At the r²SCAN+rVV10 level, a neutral Sn vacancy defect in SnRb2Br3Cl3 (Fmm2, no. 42) (36-atom supercell, referenced to the pure elements) (remark: doubtful: it includes the strain energy of another functional's geometry) shows a formation energy of 6.00 eV. According to PBE+D3(BJ), a free-standing 2D crystal of GaSbTe3 (R3m, no. 160) (1-layer-thick film) has a formation energy of -0.05 eV per atom. At the PBEsol level, S incorporated on the N sublattice (site 2 of 2) in Ga2NAs (P3m1, no. 156) (sublattice concentration 1/8) shows a lattice constant a of 3.673 Å, a lattice constant c of 11.92 Å, a mean distance from the doped site to its 4 nearest neighbours of 2.457 Å and a change in volume per atom of 4.987 %. At the SCAN level, a free-standing 2D crystal of In2SeS (Pm, no. 6) (1-layer-thick film) shows an ionization energy of 6.38 eV. According to optB88-vdW, N incorporated on the O sublattice (2-fold site) in Ta2CaPbO6 (I-42m, no. 121) (8.33% N doping) has a density of states within about 0.4 eV of the Fermi level of 0.301 states/eV per atom. According to PBE+D3, a neutral Ga vacancy in CuPt-ordered GaInAs2 (R3m) (28-atom cell, from the pure elements) (remark: doubtful: it includes the strain energy of another functional's geometry) has a formation energy of 2.02 eV. At the PBEsol level, tetragonal BaFe2As2 (I4/mmm) (remark: doubtful) shows a density of states within about 0.2 eV of the Fermi level of 0.706 states/eV per atom. At the PBE level, Hf incorporated on the Sc sublattice in Ag2Sc (I4/mmm, no. 139) (11.1% Hf doping) shows a lattice constant a of 3.565 Å, a lattice constant c of 8.966 Å, a mean distance from the doped site to its 10 nearest neighbours of 2.935 Å and a change in volume per atom of -0.193 %. At the PBEsol level, a (110)-oriented surface of Th3B2C3 (P2/m, no. 10) (13.0 Å slab) shows a work function of 2.82 eV. At the revPBE level, a (110)-oriented surface of HfTi2CN2 (I4/mmm, no. 139) (6.6 Å slab) shows a work function of 2.71 eV. According to MACE-MPA-0 (machine-learned potential), the (100) surface of CaMnZn2 (P4/nmm) (4.0 Å film) has a surface energy of 0.74 J/m². As measured, Pb3O4 (P42/mbc) has a volume of 18.20 Å³/atom (293 K, diffraction). According to r2SCAN, Pb3O4 (P42/mbc) has a volume of 18.8 Å³ per atom. According to PBEsol, Zr4Ca3BaO12 (P-42m, no. 111) has a volume of 13.4 Å³ per atom. According to MACE-MPA-0 (machine-learned potential), a neutral O vacancy (next to 2 Al) in CaLaAlO4 (I4mm) (35-atom cell, from the pure elements) has a formation energy of 6.48 eV. According to HSE06, the (11-20) surface of Cs2PdC2 (P-3m1) (11.5 Å film) has a computed smallest direct gap of 2.053 eV. At the PBE level, the (001) surface of open-framework Si (Si24) (Cmcm) (12.7 Å film, hydrogen-capped) (remark: doubtful: it includes the strain energy of another functional's geometry) shows a surface energy relative to the bulk and H2 molecules of 0.071 J/m². At the vdW-DF level, the (11-20) surface of AlBN2 (P3m1) (4.3 Å film) shows an electron affinity of 3.14 eV. At the optB88-vdW level, Ge incorporated on the Sb sublattice in zinc tin antimonide (I-42d, no. 122) (sublattice concentration 1/16) (remark: doubtful: it includes the strain energy of another functional's geometry) shows a substitution energy of 0.40 eV. At the HSE06@PBE level, a free-standing 2D crystal of Sn2SSe3 (Cm, no. 8) (2 layers thick) shows a computed smallest direct gap of 1.526 eV. According to r2SCAN, neutral Hf on the Zr site (site 1 of 3) in Zr3HfC3N (R3m, no. 160) (32-site supercell) has a mean outward shift of the defect site's first shell of neighbours of -0.017 Å and a largest shift of a host atom of 0.018 Å. According to PBEsol, a slab model of the (110) surface of radium (approx. thickness 11 Å, Mo instead of the outermost Ra) has a magnetic moment of 3.34 μB per atom. At the PBE level, a (100)-oriented surface of MnCuAs (P4/nmm, no. 129) (5.3 Å slab) (remark: not the ground state) shows a work function of 4.37 eV. At the PBEsol level, a (110)-oriented surface of HgCdTe2 (Pmc21, no. 26) (4.0 Å slab) shows an electron affinity of 3.86 eV. At the r2SCAN level, a free-standing 2D crystal of MoSTe (R3m, no. 160) (3 layers thick) (remark: doubtful) shows a work function of 3.36 eV.